Calculations on SiAsH₆F (space group No. 160) with PET-OMat-S+D3(BJ) (machine-learned potential) yield an average volume per atom of 14.9 A^3/atom. Calculations on AlMoIrRh (space group Pmmm) with PET-OMat-S (machine-learned potential) yield an average volume per atom of 14.7 A^3/atom. Calculations on Li2HfF6 (space group P-31m) (at 9 GPa) with vdW-DF3-opt2 yield an average volume per atom of 9.9 A^3/atom. In the lab, Li2HfF6 (P-31m) at ambient pressure shows a volume of 11.06 Å³/atom (293 K, diffraction). Calculations on TiK₂Br₄I₂ (space group No. 12) (P = 1.5 GPa) with SevenNet-l3i5 (machine-learned potential) yield an average volume per atom of 32.4 A^3/atom.